Formula & Space group & Case & Functional & Remark & Result & expt. \\
\hline
Ti4NiZn & P4/mmm & - & r²SCAN & - & superconducting temperature at other mu star (0.10) 1.2 K; superconducting temperature at other mu star (0.16) 0.24 K & - \\
sulvanite Cu3NbTe4 & - & - & r²SCAN+rVV10 & - & mean on site force constant (Cu) 81 N/m; mean on site force constant (Nb) 276 N/m; mean on site force constant (Te) 138 N/m & - \\
CaLaAsSe & R3m & at 300 K & r²SCAN+rVV10 & - & median free path (heat carriers) 36 nm; median speed (heat carriers) 1.9 km/s; median lifetime (heat carriers) 18 ps & - \\
Sm3AgSiS7 & P6_3 & - & r²SCAN & signs depend on the cell's orientation & ions' part of the Pockels coefficient (r33) 0.76 pm/V; ions' part of the Pockels coefficient (r13) -0.48 pm/V; ions' part of the Pockels coefficient (r41) 0.13 pm/V; ions' part of the Pockels coefficient (r51) 0.00 pm/V & - \\
Y6SeO12 & R-3 & holes & r²SCAN + spin-orbit coupling & - & Seebeck coefficient at 900 K (doping 1e+18 per cm³) 856 μV/K; Seebeck coefficient at 900 K (doping 1e+19 per cm³) 658 μV/K; Seebeck coefficient at 900 K (doping 1e+20 per cm³) 460 μV/K; Seebeck coefficient at 900 K (doping 1e+21 per cm³) 261 μV/K & - \\
Li2PdO2 & Immm & - & r²SCAN & - & formation energy -1.5 eV/atom & - \\
Ba2GaGeN & P2_1/m & at 600 K & r²SCAN+rVV10 & - & median free path (heat carriers) 17 nm; median speed (heat carriers) 2.0 km/s; median lifetime (heat carriers) 7.6 ps & - \\
Y2NiTiO6 & P2_1/c & - & r²SCAN+U & - & rms displacement at 298 K (Y, a) 0.071 Å; rms displacement at 298 K (Y, b) 0.063 Å; rms displacement at 298 K (Y, c) 0.072 Å; rms displacement at 298 K (Ni, a) 0.063 Å; rms displacement at 298 K (Ni, b) 0.062 Å; rms displacement at 298 K (Ni, c) 0.061 Å & - \\
La2Au2Al & C2/m & Au 4f core level, reference: gold, in space group 225 & r²SCAN & - & binding energy from the Fermi level 84.76 eV; binding energy shift 0.76 eV; initial state part of the shift 0.89 eV; screening part of the shift -0.13 eV & - \\
Na5Zr2F13 & C2/m & electrons & HSE06 + spin-orbit coupling & The electrons are so heavy that they may hop rather than move in bands, which the calculation assumes & Seebeck coefficient at 300 K (doping 1e+18 per cm³) -718 μV/K; Seebeck coefficient at 300 K (doping 1e+19 per cm³) -520 μV/K; Seebeck coefficient at 300 K (doping 1e+20 per cm³) -322 μV/K; Seebeck coefficient at 300 K (doping 1e+21 per cm³) -132 μV/K & - \\
Ti(CO3)2 & P2_1/c & electrons & HSE06 + spin-orbit coupling & - & Seebeck coefficient at 900 K (doping 1e+18 per cm³) -640 μV/K; Seebeck coefficient at 900 K (doping 1e+19 per cm³) -442 μV/K; Seebeck coefficient at 900 K (doping 1e+20 per cm³) -250 μV/K; Seebeck coefficient at 900 K (doping 1e+21 per cm³) -100 μV/K & - \\
LaInO & P4/nmm & - & r²SCAN & without LO-TO splitting & highest zone-center phonon frequency 424 cm-1 & - \\
Al2GeO4 & Ama2 & at 600 K & r²SCAN & - & lattice thermal conductivity 5.3 W/(m K); isotopically pure lattice thermal conductivity 5.3 W/(m K); lattice thermal conductivity in 100 nm grains 3.9 W/(m K); lattice thermal diffusivity 2.0 mm²/s; isochoric heat capacity 2.69 MJ/(m³ K); heat capacity weighted anharmonic linewidth percent of frequency 2.8 & - \\
tetragonal K2SnCl6 & - & holes & r²SCAN + spin-orbit coupling & - & highest power factor over relaxation time (300 K) 15 ×10¹⁰ W/(m K² s); highest power factor over relaxation time (600 K) 24 ×10¹⁰ W/(m K² s); highest power factor over relaxation time (900 K) 26 ×10¹⁰ W/(m K² s) & - \\
In2GaAlTe4 & C2 & - & r²SCAN+rVV10 and r²SCAN & - & strongest infrared line 316 cm-1; strongest infrared line's intensity 621 km/mol; total infrared intensity 2235 km/mol; highest polar longitudinal frequency 326 cm-1 & - \\
alpha-AlF3 & R-3c & electrons & HSE06 + spin-orbit coupling & - & Seebeck coefficient at 600 K (doping 1e+18 per cm³) -505 μV/K; Seebeck coefficient at 600 K (doping 1e+19 per cm³) -309 μV/K; Seebeck coefficient at 600 K (doping 1e+20 per cm³) -132 μV/K & - \\
AgBiZrS4 & Imma & - & r²SCAN & without LO-TO splitting & highest zone-center phonon frequency 334 cm-1 & - \\
Ba3SeS2 & P-3m1 & holes & HSE06 + spin-orbit coupling & - & highest power factor over relaxation time (with a coefficient of at least 100 microvolt per K, 300 K) 11 ×10¹⁰ W/(m K² s) & - \\
rhombohedral Ca3SiO5 & R3m & - & r²SCAN & - & refractive indices for light polarised (across c) 1.742; refractive indices for light polarised (along c) 1.738 & refractive index 1.723 (hatrurite, at 589 nm, in the basal plane), refractive index 1.718 (hatrurite, at 589 nm, along c) \\
CoMnCrO4 & P4122 & - & r²SCAN+U & - & mean phonon frequency (Co) 208 cm-1; mean phonon frequency (Mn) 286 cm-1; mean phonon frequency (Cr) 323 cm-1; mean phonon frequency (O) 459 cm-1 & - \\
Cu2O & I4_1/amd & at 300 K & r²SCAN & - & lattice thermal conductivity 2.5 W/(m K); isotopically pure lattice thermal conductivity 2.5 W/(m K); lattice thermal conductivity in 100 nm grains 2.3 W/(m K); lattice thermal diffusivity 0.83 mm²/s; isochoric heat capacity 3.06 MJ/(m³ K); heat capacity weighted anharmonic linewidth percent of frequency 7.6 & Cu2O (Pn-3m): thermal conductivity 0.0544 W/(cm K), or 5.44 W/(m K) (296.6 K, 99.9% pure, crystals with polycrystalline interface) \\
paramontroseite VO2 & - & - & HSE & - & electronic permittivity 5.82; refractive index 2.41; birefringence 0.534; reflectance below the gap 0.171; electronic polarisability 4.74 Å³ per formula unit & VO2 (P21/c): electronic permittivity 12 (295 K, infrared micro-transmission), refractive index 2.76 (at 3400 nm) \\
MgCd2Se2S & Cmc21 & - & r²SCAN and r²SCAN+rVV10 & - & largest Pockels coefficient 2.44 pm/V; largest n3r 29.8 pm/V; largest n3r over the permittivity along the field 3.41 pm/V & - \\
PbVO3Cl & Pnma & at 300 K & r²SCAN+rVV10 & - & cubic forces at classical thermal displacements percent of harmonic 14; four phonon percent of heat carrying phonons scattering 13; tunnelling percent of conductivity 15 & - \\